First-principles data

Task: estimate the vdW-DF-cx result for GeSbTe3 (R3m).
Answer: formation energy -0.08 eV per atom

Q: What does PBEsol give for Cr2SiB2 (Cmmm)?
A: The phonon-limited resistivity at 300 K is 15.2 μΩ cm.

Task: estimate the r²SCAN result for the (10-3) surface of Sc4TiTaMo4C10 (P2/m).
Answer: surface energy 2.14 J/m²

Q: What does r²SCAN give for PbTiWO6 (P21/c)?
A: The bulk modulus is 116 GPa.

Task: estimate the phonons at Γ and the response to a field (r2SCAN) result for Li3PbSb3Te7 (R3) (temperature: 600, bands: hse06, carriers: electrons, doping: 19).
Answer: polar phonon's effective energy 16 meV

Task: estimate the r²SCAN result for RbPbF3 (R3c) (remark: without LO-TO splitting).
Answer: highest zone-center phonon 397 cm⁻¹

Q: What does r2SCAN+rVV10 give for the (011) surface of Ga3OBr5 (P-1)?
A: The surface energy is 0.15 J/m².

Q: What does r²SCAN give for Pd3S4 (Pm-3n)?
A: The density is 5.31 g/cm³, the cohesive energy is 3.58 eV/atom and the states at Fermi level is 0.62 per eV per atom.

Task: estimate the Boltzmann equation in r2SCAN result for ZrSn3O8 (Pmmm) (temperature: 300).
Answer: mean lattice thermal conductivity at 300 K by the Boltzmann equation in r2SCAN 31.80 W/(m K), lattice thermal conductivity in its worst direction at 300 K by the Boltzmann equation in r2SCAN 26.21 W/(m K), ratio of the best direction's lattice thermal conductivity to the worst's at 300 K by the Boltzmann equation in r2SCAN 1.60, mean width of the phonons, as a share of their frequency, at 300 K by the Boltzmann equation in r2SCAN 1.00 % and share of the lattice thermal conductivity that is tunnelling between modes at 300 K by the Boltzmann equation in r2SCAN 1.00 %

Task: estimate the r²SCAN result for WSb2O6 (Pc).
Answer: volume 14.3 Å³ per atom
Experimentally, WSb2O6 (P-1) has a volume of 14.04 Å³/atom (295 K, diffraction).

Q: What does PBEsol give for the (112) surface of ThNiCuSi2 (I-4m2) (no spin)?
A: The surface energy is 1.87 J/m².

Q: What does AMSET without the carriers' screening of phonons (r2SCAN's bands fitted to HSE06's, with spin-orbit coupling) give for CdSb2 (Pna21)?
A: The Seebeck coefficient with 10¹⁹ holes per cm³ at 600 K by AMSET is 385 μV/K and the rate at which polar phonons scatter holes in the pure crystal at 600 K is 40.4 per ps.

Q: What does Boltzmann equation in r2SCAN+rVV10 give for HgIn2Te4 (R3) (temperature: 300)?
A: The mean lattice thermal conductivity at 300 K by the Boltzmann equation in r2SCAN is 0.83 W/(m K), the lattice thermal conductivity in its worst direction at 300 K by the Boltzmann equation in r2SCAN is 0.81 W/(m K), the ratio of the best direction's lattice thermal conductivity to the worst's at 300 K by the Boltzmann equation in r2SCAN is 1.10, the mean width of the phonons, as a share of their frequency, at 300 K by the Boltzmann equation in r2SCAN is 2.32 % and the share of the lattice thermal conductivity that is tunnelling between modes at 300 K by the Boltzmann equation in r2SCAN is 9.14 %.

Task: estimate the HSE06 result for Cs2AgNbTe4 (C2).
Answer: calculated least direct gap 1.85 eV and calculated band gap with spin-orbit coupling 1.57 eV

Task: estimate the r2SCAN+rVV10 result for SrCa2GeS4 (Cm).
Answer: volume 24.1 Å³ per atom

Task: estimate the r²SCAN result for Pt6AlSn (Fm-3m).
Answer: volume 15.5 Å³ per atom

Task: estimate the HSE06 result for CuAsTeSe (Pnma).
Answer: magnetic moment 0.00 μB per atom

Q: What does Meep, on r2SCAN+rVV10 give for Ag2NbMo2Te6 (C2/m) (gap: HSE06, wavelength: 340, period: 92, width: 28, height: 140)?
A: The wire-grid extinction ratio at 340 nm is 41.1 dB and the wire-grid transmittance at 340 nm is 61 %.

Task: estimate the r²SCAN result for 2H-CuScO2 (P63/mmc) (temperature: 300).
Answer: lattice thermal conductivity along c at 300 K by the Boltzmann equation in r2SCAN 31.72 W/(m K)

Q: What does r²SCAN give for Sc2GeSe (R-3m)?
A: The shear modulus is 51 GPa and the Young's modulus is 125 GPa.

Q: What does r2SCAN+U give for CuTa2O6 (P21/c)?
A: The magnetic moment is 0.00 μB per atom.

Q: What does r2SCAN+rVV10 give for MgAl2Se4 (I-4)?
A: The shear modulus is 21 GPa and the Young's modulus is 55 GPa.

Task: estimate the r²SCAN result for CaBi5 (P-3m1).
Answer: magnetic moment 0.00 μB per atom

Q: What does anisotropic Eliashberg theory in r2SCAN give for Ti2VWC4 (P2/m)?
A: The superconducting temperature by anisotropic Eliashberg theory in r2SCAN is 8.5 K.

Task: estimate the r2SCAN+rVV10 result for RhTa13O34 (P-1).
Answer: formation energy -3.01 eV per atom

Q: What does HSE06+D3 give for Al2SeS2 (P3m1)?
A: The calculated least direct gap is 2.70 eV, the density is 3.31 g/cm³ and the energy above competing phases is 37 meV/atom.

Q: What does r2SCAN+rVV10 give for CsW2(NO2)F14 (P-1)?
A: The bulk modulus is 19 GPa.

Task: estimate the r2SCAN+U result for Cu2Pd3O8 (Cmmm).
Answer: largest atomic moment 0.68 μB, magnetisation 0.00 T, size of the spin polarisation at Fermi level 98 % and lead of parallel spins over the best other order -19 meV per magnetic atom

Task: estimate the vdW-DF-cx result for CaLaGa4 (P6/mmm).
Answer: formation energy -0.63 eV per atom

Q: What does r2SCAN+U give for PbMnO3 (P63mc)?
A: The density is 8.47 g/cm³ and the energy above competing phases is 83 meV/atom.

Task: estimate the r²SCAN result for the (012) surface of SnBrF (Pnma).
Answer: surface energy 0.14 J/m²

Q: What does r²SCAN give for In2GaAlP4 (I-42m)?
A: The magnetic moment is 0.00 μB per atom.